Computed values

chalcopyrite AgAlSe2 [I-42d], -0.5% biaxial strain in the (001) plane by r²SCAN -> volume per atom 24.5 Å³/atom; vs lab value: unstrained AgAlSe2 (I-42d): volume = 23.83 Å³/atom (diffraction)